DFT results

We ran DFT (PBEsol) on TiNiP (P-6m2) and found that its bulk modulus is 185 GPa.
We ran DFT (PBEsol) on Sc2AsO2 (I4/mmm) and found that its elastic stiffness c33 is 165.9 GPa, its elastic stiffness c44 is 9.89 GPa and its Voigt-Reuss-Hill Poisson ratio ν_VRH is 0.350.
When SrPdCuZn (R3m) is calculated with r2SCAN meta-GGA (remark: doubtful), the c-axis Drude plasma frequency is 2.991 eV and the c-axis resistivity–mean free path product is 31.45 10⁻¹⁶ Ω m².
Experimentally, unstrained GaS (hexagonal, P63/mmc) has a density of 3.75 g/cm³. We ran r2SCAN meta-GGA on GaS (Pnnm) (ε_[100] = +1%, uniaxial) and found that its length of lattice vector a is 5.530 angstrom, its lattice constant b is 9.092 angstrom, its c lattice constant is 3.651 angstrom, its theoretical density is 3.682 g/cc, its ⟨dNN⟩ is 2.318 angstrom and its shortest bond length from S to its first coordination sphere is 2.318 angstrom.
When Cu6AsN (Fm-3m) is calculated with SOGGA11, the hole effective mass (harmonic mean over directions) is 0.300 m_0 and the ω_max(Γ) of the simulation cell is 594.0 cm^-1.
When Hf2V3Co (R-3m) is calculated with DFT (PBEsol), the elastic stiffness c33 is 254.2 GPa, the elastic stiffness c44 is 75.06 GPa, the Drude plasma energy ħω_p averaged over directions is 2.740 eV, the ħω_p,ab is 2.613 eV, the c-axis Drude plasma frequency is 2.978 eV and the direction-averaged resistivity scaling figure of merit (ρ0λ) is 18.94 10⁻¹⁶ Ω m².
When Tl2SCl6 (Fm-3m) is calculated with DFT (PBEsol), the theoretical band gap is 1.94 eV.
We ran DFT (PBEsol) on CsBaSrO6I (R3) (remark: doubtful) and found that its electron band mass is 0.62 m_0.
We ran SevenNet-0 (machine-learned potential) on HfRhCuSn (F-43m) and found that its elastic stiffness c11 is 148.6 GPa, its elastic stiffness c12 is 165.7 GPa and its elastic stiffness c44 is 26.52 GPa.
When Zr6AuP2 (P-62m) is calculated with PET-OMat-S (machine-learned potential), the lowest optical phonon frequency at Γ (imaginary shown as negative) is 76.53 cm^-1.
We ran DFT (PBEsol) on KLiMgSe2 (I-4m2) and found that its ΘD (elastic) is 219.6 K.
When ordered Cs0.5K0.5Br (R-3m) (under 3 GPa) is calculated with SG4 (remark: without LO-TO splitting), the highest phonon wavenumber at q = 0 (without LO–TO splitting) is 147 cm^-1.
When Zr2SnS2Se4 (P3m1) (-1.2% uniaxial strain along [11-20]) is calculated with r2SCAN+D3(BJ) (remark: without LO-TO splitting), the highest phonon wavenumber at q = 0 (without LO–TO splitting) is 331 cm^-1.
We ran MACE-MPA-0+D3(BJ) (machine-learned potential) on Hf2ZrS3Se3 (P3m1) and found that its ΔHf is -1.52 eV/atom.
We ran DFT (PBEsol) on SrSnHgO2I2 (Cm) and found that its ΔHf is -1.39 eV/atom.
When Mg3Rh2Cu (Cmmm) is calculated with PBEsol+DMFT, the theoretical band gap is 0.00 eV.
Experimentally, SiO2 (P3221) has a volume of 12.54 Å³/atom (diffraction). We ran PET-OMAD-S (machine-learned potential) on beta-cristobalite SiO2 (I-42d) and found that its volume is 15.3 Å³/atom.
When MnTaGaC (P-3m1) is calculated with HSE06 hybrid DFT (remark: doubtful), the ΔHf is -0.25 eV/atom.
When ordered Si0.2Ge0.8 (R3m) is calculated with r2SCAN meta-GGA, the ΔHf is 0.01 eV/atom.
We ran DFT (PBEsol) on TiGeO4 (I-4m2) and found that its lowest optical phonon frequency at Γ (imaginary shown as negative) is 187.0 cm^-1, its average κL at 300 K is 19.46 W/m·K, its lattice thermal conductivity perpendicular to the c axis at 300 K is 21.75 W/m·K, its κL,c(300 K) is 14.89 W/m·K and its orientation-averaged phonon thermal conductivity at 300 K for isotopically pure material is 19.77 W/m·K.
We ran SevenNet-0+D3(BJ) (machine-learned potential) on BaZrP2O8 (P-3m1) and found that its volume is 15.3 Å³/atom.
We ran PET-MAD-S 1.6 (machine-learned potential) on RbCaBr3 (Pm-3m) and found that its volume is 36.6 Å³/atom.
When ilmenite-type MgGeO3 (ε_[0001] = +1%, uniaxial) is calculated with DFT (PBEsol), the lowest optical phonon frequency at Γ (imaginary shown as negative) is 194.9 cm^-1, the average κL at 300 K is 14.46 W/m·K, the lattice thermal conductivity perpendicular to the c axis at 300 K is 15.59 W/m·K, the κL,c(300 K) is 12.21 W/m·K and the orientation-averaged phonon thermal conductivity at 300 K for isotopically pure material is 14.81 W/m·K.
When Zn6HfO8 (Fm-3m) is calculated with r2SCAN+D3(BJ), the ΔHf is -1.88 eV/atom.